Rb2Sn2O3 (R-3m), +1% biaxial strain in the (0001) plane, other dimensions held / HSE06@PBE / calculated band gap 1.93 eV
hafnium oxide (No. 137), at a pressure of 12 GPa / HSE06@PBE / calculated band gap 6.36 eV; vs measured: HfO2 (phase not stated) at ambient pressure: band gap 6.0 eV
Janus SnSSe, biaxially strained by +0.5% in the (0001) plane / PBE+D3(BJ) / calculated band gap 0.71 eV; vs measured: SnSSe (alloy, P-3m1): band gap 1.59 eV (nanostructure, diffuse reflectance)
Sn5ZnSSe5 (No. 6) / PBE0@PBE / calculated band gap 1.98 eV
lithium thiogallate (No. 164), biaxially strained by +3% in the (0001) plane / GGA-PBE / calculated band gap 1.51 eV; vs measured: unstrained LiGaS2 (orthorhombic Pna21): band gap 4.15 eV (single crystal, optical absorption)
NaCl-type sodium iodide, at a pressure of 2 GPa / GW (G0W0@PBE) / calculated band gap 5.84 eV; vs measured: NaI (Fm-3m) at ambient pressure: band gap 5.8 eV
RbCdSb (No. 129), biaxially strained by -1.2% in the (001) plane / r2SCAN meta-GGA / calculated band gap 0.00 eV
ordered Sn0.5Ge0.5Se (No. 26), biaxially strained by +0.75% in the (001) plane / HSE06@PBE / calculated band gap 1.06 eV